- Ba2 O6 Ti1 Zr1 (space group Fm-3m), ε_biax = +4.5% in the (001) plane: DFT-PBEsol calculated min. direct gap 1.983 eV
- InGaTe2, sheet: HSE03 (remark: doubtful) ionisation energy 5.63 eV
- Cu1 Hf2 Pt1 (space group P4/mmm): DFT-PBE ⟨vF⟩ 3.521 10⁵ m/s
- Ag1 Co1 Cu6 (space group P4/mmm), -3% biaxial (001) strain at constant perpendicular cell length: SevenNet-0 (machine-learned potential) energy relative to the unstrained structure 21.73 meV per atom, mean biaxial stress (tension positive) -10.26 GPa
- orthorhombic BaI2 (space group Pnma): DFT-PBE mean atomic volume 44.0 Å^3/atom [experimental value: volume 42.18 Å³/atom (diffraction)]
- MoRu2IrO8 (space group Cmm2): revTPSS density of states within about 0.4 eV of the Fermi energy 0.443 states/eV per atom
- FeGa3 (space group P42/mnm): DFT-r2SCAN mean atomic volume 15.5 Å^3/atom [experimental value: volume 16.12 Å³/atom (diffraction)]
- Au1 Cu1 Li4 Sb2 (space group R3m): optB88-vdW G_VRH 25.22 GPa, VRH Young's modulus 65.46 GPa, elastic modulus C11 104.1 GPa, elastic modulus C12 34.83 GPa, elastic modulus C13 21.68 GPa, elastic modulus C33 121.8 GPa